Simulation summary

compound & space group & system & functional & result & experimental value \\
\hline
InNbO4 & P2/c & - & DFT (r2SCAN) & volume 12.1 Å³ per atom & volume = 11.96 Å³/atom (diffraction) \\
Cu4KAs2 & #166 & - & DFT (r2SCAN) & calculated VBM–CBM gap 0.00 eV & - \\
LiMgAl2 & F-43m & - & DFT (r2SCAN) & formation enthalpy -0.01 eV atom⁻¹ & - \\
CrVO4-type VInO4 & - & - & hybrid DFT (HSE06) & calculated VBM–CBM gap 4.70 eV & - \\
La3Sb2S & #164 & - & DFT (r2SCAN) & net spin moment 0.00 Bohr magnetons per atom & - \\
TlRb5Se4 & #59 & - & G0W0@r²SCAN (with r²SCAN's spin-orbit coupling added) & calculated offset of the smallest direct gap above the band gap in G0W0 with SOC 0.05 eV & - \\
Ta2BC & Cmcm & - & DFT (r2SCAN) & volume 11.3 Å³ per atom & - \\
MgIn2GeN4 & I-42m & - & AFQMC on cohesion (with the RPA's size correction) & atomisation energy per atom calculated with AFQMC 4.16 eV atom⁻¹; correlation share of E_coh 51.6 % & - \\
AlInZnS4 & #82 & - & AFQMC on the volume (with the RPA's size correction) & B_AFQMC 46.9 GPa; AFQMC equilibrium volume 22.28 Å³ per atom; volume correction ΔV/V from AFQMC -1.9 % & - \\
AlTiFe2 & #225 & - & PBEsol+DMFT at 600 K with a fixed double counting, paramagnetic & band gap of the paramagnetic state from DMFT 0.0 eV; mass renormalisation factor within DMFT 1.54; Sommerfeld coefficient γ per formula unit from DMFT 20.9 mJ/(mol K²); largest instantaneous local magnetic moment along one axis from DMFT 1.75 μ_B; DMFT persistent local moment 0.46 μ_B & - \\
Mn6N & #12 & - & DFT (r2SCAN) & formation enthalpy -0.21 eV atom⁻¹ & - \\
Mn8Ba8O23 & #8 & - & r²SCAN+U & formation enthalpy -2.54 eV atom⁻¹ & - \\
LaBa3H8 & #221 & (2 2 1) slab & DFT (r2SCAN) & surface formation energy 0.45 J/m^2 & - \\
NdNiO3 & Pnma & (121) surface & DFT (r2SCAN) & surface formation energy 1.37 J/m^2 & - \\
Li2B12H12 & #202 & - & DFT (r2SCAN) & average H2 desorption energy for complete release 1.10 eV per molecule; total mass fraction releasable as H2 7.77 % & - \\
Cd5SeS4 & R3m & (11-20) surface & r²SCAN+rVV10 & surface formation energy 0.55 J/m^2 & - \\